First-principles data

formula & space group & theory & mean atomic volume [Å^3/atom] & experimental value \\
\hline
NaCl-type BaS & - & vdW-DF3-opt2 & 32 & volume = 32.58 Å³/atom (diffraction) \\
Cs2Hg6S7 & P42nm & r2SCAN+rVV10 & 27 & volume = 27.62 Å³/atom (215 K, diffraction) \\
NaH & Fm-3m & BEEF-vdW & 14 & volume = 14.53 Å³/atom (diffraction) \\
calcite-type VBO$_{3}$ & R-3c, no. 167 & DFT-HSE06 & 9 & volume = 8.64 Å³/atom (diffraction) \\